We ran DFT-PBE on Cd₄PTe₂Br [#25] (under uniaxial strain of +2.4% in the [100] direction) and found that its electron effective mass is 0.07 mₑ.

We ran DFT-PBEsol on Li₆NBi [#187] and found that its density is 3.666 g/cm³, its average nearest-neighbor distance is 2.255 Å, its lattice parameter a is 4.313 Å, its unit-cell parameter c is 7.439 Å and its mean Bi-site bond distance (CN = 5) is 2.539 Å.

We ran PET-MAD-S 1.6 (machine-learned potential) on Pt₂GeSi [#6] (pressure: 6 GPa) and found that its mean atomic volume is 15.2 Å³ per atom.

When Al3PAs2 [C2221] is calculated with DFT (LDA), the hole conductivity effective mass (directional harmonic mean) is 0.254 mₑ.

When a two-dimensional structure of GeGa₂Te₄ is calculated with DFT-PBE, the lowest q = 0 optical phonon frequency ν_opt (minus sign if imaginary) is -51.84 1/cm.

We ran DFT-PBE on ZrSiC₂ [#160] and found that its mean atomic volume is 13.4 Å³ per atom.

We ran MACE-MPA-0 (machine-learned potential) on Sn₃Si₅ [#215] (uniaxial [111] strain of +2.4%, laterally clamped) and found that its lowest q = 0 optical phonon frequency ν_opt (minus sign if imaginary) is 80.24 1/cm.

Measurements on unstrained ScPb2NbO6 (alloy, Pm-3m) find a band gap of 3.2 eV (optical absorption edge). We ran B3LYP on ScPb2NbO6 [Pmm2] (-4.5% biaxial strain in the (010) plane) and found that its calculated E_gap is 3.83 eV.

We ran DFT-PBEsol on BaCuP [#194] and found that its ΔHf is -0.77 eV atom⁻¹.

We ran DFT-PBEsol on In3P2Sb [P3m1] (on the lattice of In3As2Sb) and found that its average nearest-neighbor distance is 2.659 Å and its mean P-site bond distance (CN = 4) is 2.648 Å.

When In2AlN3 [P3m1] (+2% biaxial strain in the (0001) plane) is calculated with MACE-MPA-0+D3(BJ) (machine-learned potential), the mean atomic volume is 14.3 Å³ per atom.

When Ti3Ga (P63/mmc) is measured, the volume is 16.54 Å³/atom (diffraction). We ran PET-OMat-S (machine-learned potential) on Ti₃Ga [#139] and found that its mean atomic volume is 16.4 Å³ per atom.

We ran PET-OMAD-S (machine-learned potential) on Co₄GeSi₃ [#146] (pressure: 4.5 GPa) (remark: without LO-TO splitting) and found that its highest-frequency Γ mode without LO–TO splitting is 434 1/cm.

When Hf2Zr3CN4 [I4mm] is calculated with DFT-PBE, the lattice parameter a is 3.246 Å, the unit-cell parameter c is 23.04 Å, the density is 9.562 g/cm³, the average nearest-neighbor distance is 2.277 Å, the shortest center-to-vertex distance in the Zr coordination polyhedron is 2.294 Å and the maximum first-shell Zr–neighbour separation r_max is 2.356 Å.

We ran DFT-PBE on WVSi₂ [#26] and found that its ΔHf is -0.23 eV atom⁻¹.

We ran DFT-r2SCAN on RbH₂PO₃Te [#8] (keeping the KH₂PO₃Te lattice) and found that its electron effective mass is 0.78 mₑ.